DFT results

crystal  space group  case  method  remark  result  expt.
rhombohedral MgHg2Be2Te5  R3m, #160  -  DFT-r2SCAN  -  calculated lowest direct bandgap 0.943 eV  -
C6H14P4O4Te2  P-1  -  DFT (LDA)  doubtful  reciprocal of the direction-averaged inverse hole effective mass 2.114 m₀  -
trigonal Ba3Au2Zn2P4  P-3m1, #164  -1% isotropic strain within the (0001) plane  optB88-vdW  -  electronic density of states near the Fermi level (within about 0.4 eV) 0.167 states/eV per atom  -
Ga3AsTe3  R3m  at 3 GPa  DFT-PBEsol  -  a 9.749 Å; lattice constant c 6.033 Å; theoretical density 6.690 g/cc; average nearest-neighbor distance 2.808 Å; minimum distance from Ga to its nearest neighbors 2.884 Å; largest Ga–ligand distance in the first coordination shell 3.210 Å  -
monoclinic Ag2In2S3Te  C2, #5  -  PET-OMat-S (machine-learned potential)  without LO-TO splitting  ω_max(Γ) 284 cm^-1  -
orthorhombic Fe6Mg2SnPb3  Imm2, #44  pressure: 9 GPa  HSEsol  -  calculated bandgap energy 0.00 eV  -
monoclinic HfNbCrN3  C2/c, #15  -  PBEsol+DMFT  -  max. long-lived d moment (PM state) 2.585 μB; highest instantaneous on-site magnetic moment of the d electrons 2.879 μB  -
orthorhombic BaPb2  Pnma, #62  -  r2SCAN+SOC  -  volume 38.4 Å3/atom  -
LaIn2O4  Cmcm  -  DFT-HSE06  -  ΔE_f -1.96 eV per atom  -
tetragonal Ta4RhAl  I422, #97  -  MACE-MPA-0 (machine-learned potential)  -  volume 17.3 Å3/atom  -
Ti2AlC MAX phase  P63/mmc, #194  -  DFT-r2SCAN  -  elastic constant C33 295.0 GPa; elastic constant C44 119.8 GPa; polycrystalline Poisson's ratio ν (Hill average) 0.169; longitudinal sound speed in the polycrystalline material 8.810 km s⁻¹; polycrystalline transverse sound velocity 5.559 km s⁻¹; Debye characteristic temperature from elastic data 758.2 K  Poisson's ratio 0.19, longitudinal speed of sound 8.525 km/s (polycrystal, ultrasonic speeds of sound), transverse speed of sound 5400 m/s, or 5.4 km/s (211 MAX phase), Debye temperature 732 K (211 MAX phase, from elastic constants)
trigonal SrCaAu2Ga2  P-3m1, #164  -2% [0001] uniaxial strain  DFT-r2SCAN  -  a 4.585 Å; lattice constant c 7.576 Å; theoretical density 7.959 g/cc; average nearest-neighbor distance 2.851 Å; minimum distance from Ca to its nearest neighbors 3.120 Å; largest Ca–ligand distance in the first coordination shell 3.122 Å  -
orthorhombic NbW2Ge2Si4  Fmm2, #42  -  HSE12+SOC  -  electronic density of states near the Fermi level (within about 0.2 eV) 0.223 states/eV per atom  -
orthorhombic ZrCoNiZn  F222, #22  +3% isotropic strain within the (110) plane  DFT-PBEsol  doubtful: it relaxed to a cell whose proportions differ from the given one's by over 8%  volume 13.7 Å3/atom  -
cubic Mn4FeRu3Ni4Al4  P-43m, #215  using the Mn4FeRu3Ni4Ga4 cell parameters  DFT-r2SCAN  -  magnetic moment per atom 1.02 μB per atom  -
WCo3  Pm-3n  spins ferromagnetic  DFT-PBEsol  -  electronic density of states near the Fermi level (within about 0.2 eV) 1.090 states/eV per atom; spin polarization near the Fermi level -80.53 %; maximum spin magnetic moment on a single atom 0.990 μB  -
trigonal ZrHfSnSe6  P3m1, #156  -  MGGAC  -  reciprocal of the direction-averaged inverse hole effective mass 0.611 m₀  -
Ag2CuAsTe4  I-4  -  DFT-r2SCAN  -  volume 29.7 Å3/atom  -
rhombohedral RuNi3Cu3Al  R3m, #160  -  PET-OMat-S (machine-learned potential)  -  volume 11.9 Å3/atom  -
hexagonal SrAuBi  P63/mmc, #194  -  DFT-r2SCAN  -  compression modulus 47 GPa  -
orthorhombic Ti3Nb3Ge4  Amm2, #38  biaxially strained by +2% in the (001) plane, cell otherwise fixed  DFT-PBEsol  -  electronic density of states near the Fermi level (within about 0.2 eV) 0.419 states/eV per atom; strain energy E_s 13.84 meV per atom; average in-plane stress (tensile positive) 6.853 GPa  -
rhombohedral CdSc4Ir2  R-3m, #166  -  DFT-r2SCAN  -  ΔE_f -0.77 eV per atom  -
NaScAs2O7  C2  -1% biaxial strain in the (001) plane  MN15-L  -  calculated lowest direct bandgap 4.891 eV  -
tetragonal Hg2STe  I-42d, #122  -  Stillinger-Weber (force field)  -  elastic constant C44 19.31 GPa; polycrystalline Poisson's ratio ν (Hill average) 0.354; longitudinal sound speed in the polycrystalline material 3.044 km s⁻¹; polycrystalline transverse sound velocity 1.445 km s⁻¹; Debye characteristic temperature from elastic data 157.5 K  -